formula & space group & case & experiment & theory & remark & result \\
\hline
Ga4As3P & P-43m & - & Ga4As3P (alloy, F-43m): band gap 1.72 eV (film, photoluminescence) & GW (G0W0@PBE) & - & calculated electronic band gap 1.2 eV \\
Zn$_6$MgO$_7$ & C2/m & -1.2% uniaxial strain along [010] & - & PBEsol & - & calculated lowest direct band-gap energy E$_{dir}$ 1.137 eV \\
Ni$_3$Fe$_3$Si$_2$ & Pmmm & +2% biaxial strain in the (100) plane, other dimensions held & - & PBE & - & magnetic moment per atom 0.8 μB per atom \\
SnGeSi2O8 & Imm2 & - & - & PBEsol & - & atomic volume 9 Å³/atom \\
Pb$_2$LiO$_6$I & Fm$\bar{3}$m & -1.5% biaxial strain in the (111) plane & - & AM05 & - & electron effective mass 0.80 m0 \\
SnSi$_2$ & P6/mmm & - & - & revPBE & doubtful: it includes the strain energy of another functional's geometry & energy relative to the P3m1 phase 319.4 meV atom⁻¹ \\
InGa2BP4 & P3m1 & P3m1 order with 40% unlike pairs & - & GFN1-xTB (tight binding) & - & atomic volume 21 Å³/atom \\
PbCaSe$_2$ & R$\bar{3}$m & - & - & PBE & - & atomic volume 28 Å³/atom \\
fcc Ir & - & - & bulk modulus 370 GPa (polycrystal, 298 K) & r2SCAN & - & bulk elastic modulus 378 GPa \\
Sn$_2$Si$_2$CGe$_3$ & R3m & -2% biaxial strain in the (0001) plane & - & PBE & - & calculated electronic band gap 0.0 eV \\
rhombohedral FeF3 & R-3c & +1.5% biaxial strain in the (0001) plane & - & PBE & - & out-of-plane strain normal to (0001) -0.425 % \\
Al$_3$Ga$_2$Sc$_2$N$_7$ & Cm & - & - & PW91 & - & harmonic average of the effective mass of holes over crystal directions 0.527 m0 \\
beta-Ge$_3$N$_4$ & P6$_3$/m & +3% biaxial strain in the (0001) plane & - & PBE & - & lowest zone-centre optic mode frequency (negative when imaginary) 106.3 cm⁻¹ \\
β-GaSe & - & +2.4% biaxial strain in the (0001) plane & unstrained GaSe (P63/mmc): volume 24.13 Å³/atom (diffraction) & PBE+D3(BJ) & - & atomic volume 25 Å³/atom \\
B2 AlRu & Pm$\bar{3}$m & - & - & LDA & - & DOS within ~0.2 eV of E$_F$ 0.803 states/eV per atom; average Fermi velocity 5.517 10⁵ m/s \\
ZrPI & - & atomically thin sheet, +2% biaxial strain in its plane & - & PBEsol & doubtful & valence band maximum below the vacuum level 6.5 eV \\
ScAl3O6 & P-3m1 & at 8 GPa & - & TPSS & - & calculated lowest direct band-gap energy E$_{dir}$ 4.498 eV \\
Mo$_3$NbC$_2$N$_2$ & P3m1 & -0.8% uniaxial strain along [11-20] & - & PBEsol & - & DOS within ~0.2 eV of E$_F$ 0.331 states/eV per atom; strain energy E$_s$ 1.148 meV atom⁻¹; axial stress under uniaxial loading (tensile positive) -4.312 GPa \\
cubic perovskite WLiO$_3$ & Pm$\bar{3}$m & - & - & PBE & - & atomic volume 12 Å³/atom \\
YNaF$_4$ & R$\bar{3}$m & - & - & PBEsol & doubtful & harmonic average of the effective mass of holes over crystal directions 2.135 m0 \\
SnHgS$_2$ & - & atomically thin sheet & - & LDA & doubtful & valence band maximum below the vacuum level 5.1 eV \\
1T-TaSe$_2$ & P$\bar{3}$m1 & - & - & r²SCAN+rVV10 & - & DOS within ~0.2 eV of E$_F$ 0.515 states/eV per atom; average Fermi velocity 5.240 10⁵ m/s \\
SnTiSr$_2$O$_6$ & P4/mmm & - & - & PBE & - & ΔE$_f$ -2.7 eV per atom \\
TlGaCr$_4$C$_2$ & P$\bar{6}$m2 & - & - & LDA & - & ΔE$_f$ 0.0 eV per atom \\
ZrSe2 & - & sheet, +6% uniaxial strain in its plane, at right angles to a shortest lattice vector & - & r2SCAN & - & conduction band minimum below the vacuum level 5.1 eV \\
Ti2TaNbRu4 & P4/mmm & +2% biaxial strain in the (001) plane, other dimensions held & - & PET-OMat-S (machine-learned potential) & - & strain energy E$_s$ 17.40 meV atom⁻¹; half-trace of the in-plane stress tensor (compression negative) 8.709 GPa \\
PtIr & C2/m & - & - & LDA & - & DOS within ~0.2 eV of E$_F$ 1.298 states/eV per atom; average Fermi velocity 3.849 10⁵ m/s \\
LiBr & - & atomically thin sheet, +3.2% biaxial strain in its plane & - & PBEsol & - & lowest zone-centre optic mode frequency (negative when imaginary) 61.28 cm⁻¹ \\
delafossite ScCuO$_2$ & R$\bar{3}$m & - & volume 12.75 Å³/atom (diffraction) & PBE & - & atomic volume 13 Å³/atom \\
AlBiSc$_2$O$_6$ & R3 & - & - & r2SCAN & doubtful: it includes the strain energy of another functional's geometry & ΔE$_f$ -3.0 eV per atom \\
Ti$_2$ScKO$_6$ & Amm2 & - & - & SevenNet-0 (machine-learned potential) & - & atomic volume 12 Å³/atom \\
Ta$_3$NaO$_8$ & Pmmn & - & - & PBE & - & calculated lowest direct band-gap energy E$_{dir}$ 3.208 eV \\